DFT results

Within PET-OMat-S (machine-learned potential), MgTiCuZn [F-43m] is found to have a volume per atom of 15.4 Å³ per atom.
Within DFT (PBEsol), Ga6AsSb5 [P3m1] is found to have a volume per atom of 27.6 Å³ per atom.
Within DFT (r2SCAN), CaPbHf2O6 [Imm2] (+3% biaxial strain in the (100) plane) is found to have a volume per atom of 13.9 Å³ per atom.
Within DFT (r2SCAN), ZrIn3 [Fmmm] is found to have a volume per atom of 22.4 Å³ per atom.
Within DFT (PBEsol), Pb3SSe2 [C2/m] is found to have a volume per atom of 27.5 Å³ per atom.
MnFe2Co3 [P4/mmm] was studied in MACE-MPA-0 (machine-learned potential), where its volume per atom equals 11.7 Å³ per atom.
BeCd4SSe4 [R3m] was studied in PET-OMat-S (machine-learned potential), where its volume per atom equals 26.6 Å³ per atom.
Within HSE03+SOC, NbRuNiAl [I-4m2] is found to have a volume per atom of 13.9 Å³ per atom.
Cd4SeTe3 [Pm] (-0.5% biaxial strain in the (001) plane) was studied in DFT (r2SCAN), where its volume per atom equals 33.4 Å³ per atom.
Fe2Ni3Pd [P4/mmm] was studied in hybrid DFT (HSE06) (remark: doubtful: it relaxed to a cell whose proportions differ from the given one's by over 8%), where its volume per atom equals 12.4 Å³ per atom.
Ca2Pt3Sb [R-3m] was studied in MACE-MPA-0 (machine-learned potential), where its volume per atom equals 20.4 Å³ per atom.
Within PET-OMat-S (machine-learned potential), geikielite (MgTiO3) is found to have a volume per atom of 10.5 Å³ per atom. Measurements on it find a volume of 10.26 Å³/atom (diffraction).
AuSn2 [Pnnm] was studied in DFT (PBEsol), where its volume per atom equals 24.8 Å³ per atom. Experimentally, AuSn2 (Pbca) has a volume of 23.88 Å³/atom (diffraction).
TiAuAl2 [P4/mmm] was studied in hybrid DFT (HSE06), where its volume per atom equals 15.7 Å³ per atom.
Within DFT (PBEsol), MgIn2S4 [P-42m] is found to have a volume per atom of 24.6 Å³ per atom. In the lab, MgIn2S4 (Fd-3m) shows a volume of 21.80 Å³/atom (diffraction).
Sr4CdHgP2As2 [Pm] was studied in DFT (PBEsol), where its volume per atom equals 28.8 Å³ per atom.
Within DFT-LDA, MgCd2S2Se [P1] is found to have a volume per atom of 19.3 Å³ per atom.
Sc3AgGa5 [P-62m] was studied in hybrid DFT (HSE06), where its volume per atom equals 18.0 Å³ per atom.
TaAu [P4/mmm] was studied in MS0, where its volume per atom equals 16.8 Å³ per atom.
Within PET-OMAD-S (machine-learned potential), AgAl4 [R-3m] is found to have a volume per atom of 16.2 Å³ per atom.
BaAuAgSnGe [C2] was studied in DFT (PBEsol), where its volume per atom equals 23.9 Å³ per atom.
SrZn3Ga [I4mm] was studied in hybrid DFT (HSE06), where its volume per atom equals 20.8 Å³ per atom.
Sr2RuAlO6 [Fm-3m] (+0.5% biaxial strain in the (001) plane) was studied in DFT (PBEsol) (remark: not the ground state), where its volume per atom equals 11.3 Å³ per atom.
Within DFT-LDA, PbTe [P63/mmc] (+1.6% uniaxial strain along [11-20]) is found to have a volume per atom of 33.3 Å³ per atom. Experiment gives unstrained PbTe (Fm-3m) a volume of 33.36 Å³/atom (120 K, diffraction).
Within GFN1-xTB (tight binding), In7N2P4As [R3m] (-2.25% uniaxial strain along [11-20]) is found to have a volume per atom of 23.9 Å³ per atom.
Within DFT (r2SCAN), Sc2B2O4SeS [Cm] is found to have a volume per atom of 16.4 Å³ per atom.
Within r2SCAN+D4, trigonal AgC2N3 [P3121] (+3% uniaxial strain along [1-100]) is found to have a volume per atom of 13.8 Å³ per atom. As measured, unstrained AgC2N3 (Pnma) has a volume of 14.53 Å³/atom (diffraction).
PdZn3 [I4/mmm] was studied in r2SCAN+SOC, where its volume per atom equals 13.9 Å³ per atom.
Within DFT (r2SCAN), SrMgNI [P-6m2] is found to have a volume per atom of 22.0 Å³ per atom.
Within DFT (PBEsol), Cu2InGaS4 [I-4] is found to have a volume per atom of 19.5 Å³ per atom.
Sr3Al2O6 [I4/mmm] was studied in DFT (PBEsol), where its volume per atom equals 12.8 Å³ per atom.
Within r2SCAN+rVV10, RuPt [Pmma] is found to have a volume per atom of 14.4 Å³ per atom.